{"compound": "hexagonal-diamond Ge", "space_group": "P63/mmc, No. 194", "system": "initial structure: lonsdaleite", "method": "DFT (PBEsol)", "V/N [A^3/atom]": 22.8, "measured": "Ge (Fd-3m): volume = 22.64 Å³/atom (298 K, diffraction)"}
{"compound": "AlB4N5", "space_group": "R3m, No. 160", "system": "-1% isotropic strain within the (0001) plane", "method": "GFN1-xTB (tight binding)", "strain energy [meV/atom]": 3.129, "average in-plane stress (tensile positive) [GPa]": -7.368}
{"compound": "Li4Se3S", "space_group": "P3m1", "method": "PBE0", "V/N [A^3/atom]": 18.6}
{"compound": "ZrCoBi", "space_group": "F-43m, No. 216", "system": "uniaxially strained by +2% along [110], zero transverse strain", "method": "HSE06 hybrid DFT", "calculated minimum direct energy gap [eV]": 2.264}